Simulation summary

At the r2SCAN level, the orthorhombic NiFe (100) surface [Pmmn, #59] (3.8 Å thick film) shows a work function of 3.91 eV. At the MS2 level, a sheet of TaS2 [R-3m] (3 layers) shows a work function of 5.20 eV. Measurements on TaS2 (P63/mmc) find a work function of 5.6 eV. At the PBEsol level, the orthorhombic TiPtSi2 (100) surface [Pmn21, #31] (8.1 Å thick film) shows a work function of 4.45 eV. According to PBE, the costibite cobalt sulfoantimonide (010) surface [Pmn21, #31] (9.6 Å thick film) has a work function of 4.24 eV. At the PBE level, the (010) surface of HfPdSi [Pnma] (7.7 Å film) shows a work function of 4.08 eV. At the PBEsol level, the hexagonal LaCu2 (10-11) surface [P6/mmm, #191] (7.9 Å thick film) shows a work function of 3.33 eV. According to HSE06, a freestanding sheet of ZrSnTe10 (remark: doubtful: this k-mesh is coarse for a metal) has a work function of 5.35 eV. According to LDA, the rock-salt indium(III) nitride (001) surface [Fm-3m, #225] (9.3 Å thick film) (remark: doubtful) has a work function of 4.59 eV. According to PW91, the (100) surface of pyrolusite (manganese(IV) oxide) (11.1 Å thick film) (remark: not the ground state) has a work function of 6.79 eV. Experiment gives MnO2 (β, P42/mnm) a work function of 5.38 eV (pyrolytic, n-type, high vacuum after heat treatment). At the PBEsol level, the tetragonal HfTiN2 (110) surface [P4/mmm, #123] (8.8 Å thick film) shows a work function of 2.39 eV. At the r2SCAN+rVV10 level, the tetragonal LaRhGe3 (100) surface [I4mm, #107] (4.4 Å thick film) shows a work function of 4.28 eV. At the PBEsol level, the orthorhombic TaWO4 (100) surface [Cmmm, #65] (10.5 Å thick film) shows a work function of 4.31 eV. According to PBEsol, the (001) surface of RuCoAl [Cmcm] (4.2 Å film) has a work function of 4.83 eV. At the PBEsol level, the tetragonal Li2CrF6 (100) surface [P42/mnm, #136] (6.9 Å thick film) shows a work function of 7.79 eV. At the PBEsol level, the orthorhombic lead(II) chromate (010) surface [Cmmm, #65] (13.4 Å thick film) shows a work function of 5.89 eV. According to PBEsol, the (010) surface of Y2Sc2AlPN4 [Imm2] (6.8 Å film) has a work function of 3.10 eV. At the PBEsol level, the trigonal MnFeNi (11-20) surface [P3m1, #156] (4.9 Å thick film) (remark: doubtful) shows a work function of 4.56 eV. At the LDA level, the cubic NbNiSi (110) surface [F-43m, #216] (7.9 Å thick film) shows a work function of 4.93 eV. According to r2SCAN+rVV10, a (111) slab of YIn3 (~10 Å thick, outermost In replaced by Al) has a work function of 3.92 eV. According to PBE, the (11-20) surface of Zr2CN [R-3m] (6.6 Å film) has a work function of 3.21 eV. According to vdW-DF-cx, a freestanding sheet of 1T-titanium(IV) telluride (3 ML) has a work function of 4.97 eV. Experiment gives TiTe2 (1T-CdI2 type, P-3m1) a work function of 5.5 eV ((001) face, very-low-energy electron diffraction). According to r2SCAN, the orthorhombic ruthenium diboride (100) surface [Pmmn, #59] (4.3 Å thick film) has a work function of 4.91 eV. At the r2SCAN level, the tetragonal OsGa3 (001) surface [P42/mnm, #136] (13.5 Å thick film) shows a work function of 4.74 eV. According to PBE, the (110) surface of potarite (PdHg) (6.3 Å thick film) has a work function of 4.42 eV.